{"compound": "MoSi2C3", "space_group": "I-4m2", "method": "r2SCAN meta-GGA", "density ρ [g/cm3]": 4.627, "nearest-neighbor distance averaged over all atoms [Å]": 1.918, "a-axis length [Å]": 3.103, "c-axis lattice parameter [Å]": 14.02, "mean distance d_avg of the 4 nearest atoms from the Mo site [Å]": 2.045}
{"compound": "CrCo5", "space_group": "P4/mmm", "method": "r2SCAN meta-GGA", "density ρ [g/cm3]": 8.822, "nearest-neighbor distance averaged over all atoms [Å]": 2.461, "a-axis length [Å]": 2.461, "c-axis lattice parameter [Å]": 10.78, "mean distance d_avg of the 12 nearest atoms from the Co site [Å]": 2.482}
{"compound": "CsAgPo", "space_group": "P4/nmm", "system": "(001) biaxial strain, ε = +3%", "method": "CAM-B3LYP+SOC", "computed E_g^dir [eV]": 2.449, "E(ε) − E(0) [meV/atom]": 5.629, "⟨σ_∥⟩ (tension positive) [GPa]": 0.743}
{"compound": "HgBiOS", "space_group": "C2", "method": "DFT (PBEsol)", "lowest optical-branch frequency at the BZ center (negative for an imaginary mode) [cm-1]": 18.07, "average high-frequency dielectric constant": 10.29, "long-wavelength refractive index n_∞ averaged over polarisation directions": 3.208}
{"compound": "BaCaIrAgN", "space_group": "Imma", "method": "HSE06 hybrid DFT", "formation enthalpy [eV/atom]": -0.45}
{"compound": "Cd3Mg3S5Te", "space_group": "P3m1", "method": "HSE06 hybrid DFT", "volume per atom [Å³/atom]": 25.5}
{"compound": "Sr2PdAgP2", "space_group": "P-6m2", "method": "PET-OMat-S (machine-learned potential)", "bulk elastic modulus [GPa]": 62}
{"compound": "BeCd2ZnTe4", "space_group": "R3m", "system": "(0001) in-plane biaxial strain of +3%, no out-of-plane cell relaxation", "method": "PET-OMAD-S (machine-learned potential)", "E(ε) − E(0) [meV/atom]": 15.20, "⟨σ_∥⟩ (tension positive) [GPa]": 2.590}
{"compound": "Mg2ScSn", "space_group": "P4/mmm", "method": "BEEF-vdW", "formation enthalpy [eV/atom]": -0.35}
{"compound": "GePb3C3Sn", "space_group": "Amm2", "method": "DFT-LDA", "mean density of states in a window of roughly ±0.2 eV centred on E_F [states/eV per atom]": 0.175}
{"compound": "CaAgRhH6", "space_group": "F-43m", "method": "optB88-vdW", "formation enthalpy [eV/atom]": -0.31}
{"compound": "ThSe2Cl2", "space_group": "C2/m", "system": "(001) biaxial strain, ε = -1.5%", "method": "MACE-MPA-0+D3(BJ) (machine-learned potential)", "remark": "without LO-TO splitting", "highest Γ-point phonon frequency [cm-1]": 257}
{"compound": "GaAl4BP6", "space_group": "Cm", "method": "DFT (PBEsol)", "m_h* (harmonic average over directions) [mₑ]": 0.378, "modulus of rigidity (Hill average) [GPa]": 50.83, "isotropic Young's modulus in the Voigt–Reuss–Hill (VRH) scheme [GPa]": 128.9, "Poisson's ratio from the Hill-averaged bulk and shear moduli": 0.268, "empirical Vickers hardness estimate [GPa]": 7.675}
{"compound": "Cs2PbZnF6", "space_group": "Fm-3m", "method": "LAK", "m_h* (harmonic average over directions) [mₑ]": 0.878}
{"compound": "tetragonal WO3", "space_group": "P4/ncc", "system": "-3% axial strain in the [110] direction", "method": "AM05", "volume per atom [Å³/atom]": 13.1, "observed": "unstrained WO3 (P4/ncc): volume = 13.74 Å³/atom (diffraction)"}
{"compound": "SrCaCdTeO6", "space_group": "Cm", "system": "constrained to the SrCaMgTeO6 lattice", "method": "HSEsol+SOC", "computed E_g^dir [eV]": 4.344}
{"compound": "SrMgO2", "space_group": "P4/nmm", "method": "SCAN", "volume per atom [Å³/atom]": 13.6}
{"compound": "ordered Mg0.5Cd0.25Zn0.25Te", "space_group": "R3m", "method": "r2SCAN meta-GGA", "m_h* (harmonic average over directions) [mₑ]": 0.350}
{"compound": "MgSc3Ag2", "space_group": "P4/mmm", "method": "DFT (PBEsol)", "lowest optical-branch frequency at the BZ center (negative for an imaginary mode) [cm-1]": 75.00}
{"compound": "ZrV5W2", "space_group": "I4/mmm", "method": "PET-MAD-S 1.6 (machine-learned potential)", "volume per atom [Å³/atom]": 15.1}
{"compound": "Ti2HfCN2", "space_group": "Imm2", "method": "HSE03", "volume per atom [Å³/atom]": 10.4}
{"compound": "CaCu2SiTe4", "space_group": "I-42m", "method": "r2SCAN meta-GGA", "computed energy gap [eV]": 1.12}
{"compound": "TiTaMnIr", "space_group": "F-43m", "method": "rMS-RPBEl", "volume per atom [Å³/atom]": 14.6}
{"compound": "Y2C3N6", "space_group": "C2/m", "method": "HSE06 hybrid DFT", "computed E_g^dir [eV]": 3.797}